RuPdNi2Si4 (Pm, #6) was studied in BLYP, where its formation energy equals -0.33 eV/atom. A 2D form of TiSSe (constrained to the SnSSe lattice) was studied in hybrid DFT (HSE06), where its calculated band gap equals 1.14 eV. Within DFT (PBE), CuAlW2O8 (C2/c, #15) is found to have a calculated band gap of 0.84 eV. PbGe5 (P21, #4) (under biaxial strain of +2% in the (001) plane) was studied in DFT (PBE) (remark: doubtful), where its energy relative to the unstrained cell equals 5.269 meV/atom. Within DFT-LDA, α-Ti (P63/mmc) is found to have a density of states within about 0.2 eV of the Fermi level of 1.057 states/eV per atom and a mean Fermi velocity of 2.771 10⁵ m/s. Ag2PtZn (P4/mmm) was studied in SevenNet-l3i5 (machine-learned potential) (remark: doubtful: it relaxed to a cell whose proportions differ from the given one's by over 8%; without LO-TO splitting), where its highest zone-center phonon equals 181 cm-1. W4SSe7 (Pm) was studied in PBE+D3(BJ), where its shortest distance from Se to its first shell of neighbours equals 2.531 Å and its longest distance from Se to its first shell of neighbours equals 2.543 Å. Au2In (P63/mmc, #194) (at a pressure of 10 GPa) was studied in DFT (PBE), where its density of states within about 0.2 eV of the Fermi level equals 0.236 states/eV per atom. As measured, ZrSi (Cmcm) has a volume of 17.49 Å³/atom (diffraction). ZrSi (Cmmm, #65) (input geometry: Pmm2, No. 25) was studied in MACE-MPA-0 (machine-learned potential), where its volume equals 18.2 Å³/atom. InGa5NAs5 (P3m1, #156) was studied in PET-OMAD-S (machine-learned potential) (remark: without LO-TO splitting), where its highest zone-center phonon equals 518 cm-1. Hf5NiSb3 (P63/mcm, #193) was studied in DFT (PBE), where its largest spin moment on one atom equals 0.000 μB. Li2AsCl (P-6m2, #187) (at a pressure of 4 GPa) was studied in DFT (PBEsol), where its change in volume equals -10.15 %. CsTlClF2 (Imm2, #44) was studied in r2SCAN+D3(BJ), where its hole mass (harmonic mean over directions) equals 0.961 m_e. Within PBEsol+U, MgZnSeTe (Pmm2) (+0.5% biaxial strain in the (001) plane) (remark: without LO-TO splitting) is found to have a highest zone-center phonon of 283 cm-1. HfZnO3 (R32, #155) (+1.5% [0001] uniaxial strain) was studied in DFT (PBEsol), where its volume equals 11.7 Å³/atom. ordered Hf0.5Ti0.5F4 (P2, #3) was studied in PET-MAD-S 1.6+D3(BJ) (machine-learned potential), where its formation energy equals -3.75 eV/atom. Within PET-MAD-S 1.6+D3(BJ) (machine-learned potential), BaTiO2S (P4/mmm) is found to have a volume of 15.8 Å³/atom. AgCu5Sn2 (Pmm2, #25) (under biaxial strain of -1.6% in the (001) plane) was studied in DFT-LDA, where its density of states within about 0.2 eV of the Fermi level equals 0.271 states/eV per atom. GeSnSi4N8 (P1, #1) (ε = +2.4% along [100], all other strain components zero) was studied in DFT (PBEsol), where its mean distance to the nearest neighbour equals 1.775 Å, its shortest distance from Si to its first shell of neighbours equals 1.707 Å and its longest distance from Si to its first shell of neighbours equals 1.835 Å. PbMgSeTe (R3m) was studied in PET-OMat-S (machine-learned potential), where its elastic constant C44 equals 26.60 GPa, its Poisson's ratio (Hill average) equals 0.275, its longitudinal speed of sound in a polycrystal equals 3.411 km/s, its transverse speed of sound in a polycrystal equals 1.900 km/s and its elastic Debye temperature equals 207.0 K. TiNbCo6 (P4/mmm, #123) was studied in PET-OMat-S (machine-learned potential), where its formation energy equals -0.21 eV/atom. Within CHGNet 0.3.0 (machine-learned potential), RuWO5 (Amm2, #38) (under biaxial strain of +2.25% in the (010) plane, other dimensions fixed) is found to have an energy relative to the unstrained cell of 16.95 meV/atom and a mean in-plane stress, positive in tension of 8.587 GPa. A sheet of RuNbS4 was studied in rSCAN, where its density of states within about 0.2 eV of the Fermi level equals 0.288 states/eV per atom. In the lab, BN (hexagonal (layered), P63/mmc) shows a smallest direct gap of 6.42 eV (film, 300 K, photocurrent excitation spectroscopy). h-BN (-3% [11-20] uniaxial strain) was studied in PBE0@PBE (remark: doubtful: the step to a band edge, which was taken from another method's bands, may not hold here), where its calculated smallest direct gap equals 5.613 eV. Within rev-vdW-DF2, SnReSe4 (P-6m2, #187) (under biaxial strain of +1.6% in the (0001) plane) is found to have a density of states within about 0.2 eV of the Fermi level of 0.501 states/eV per atom, an energy relative to the unstrained cell of 5.123 meV/atom and a mean in-plane stress, positive in tension of 2.391 GPa. Within GFN1-xTB (tight binding), SnGe9Si2 (P3m1, #156) (under biaxial strain of +1.2% in the (0001) plane) is found to have a volume of 24.9 Å³/atom. Within HSE06@PBE, a 2D form of SnSe (biaxial in-plane strain ε = +1%) is found to have a calculated band gap of 1.19 eV. NiAs2 (C2/c, #15) (ε = +3% along [001], all other strain components zero) was studied in PET-OMAD-S (machine-learned potential), where its lowest optical phonon at the zone centre (negative if imaginary) equals 35.02 cm⁻¹. Bi2Te3 (R-3m, #166) (under biaxial strain of -2.25% in the (0001) plane) was studied in GFN1-xTB (tight binding), where its energy relative to the unstrained cell equals 4.180 meV/atom and its mean in-plane stress, positive in tension equals -0.996 GPa. Within DFT-LDA, Pb3SnTi2O9 (Cmmm, #65) is found to have an electron effective mass of 1.16 m_e. Within HSE03, ordered CdS0.5Se0.5 (P3m1, #156) is found to have a calculated band gap of 1.44 eV. Within DFT (PBEsol), Ta3WC4 (R-3m, #166) (at a pressure of 10 GPa) is found to have a change in volume of -2.619 %.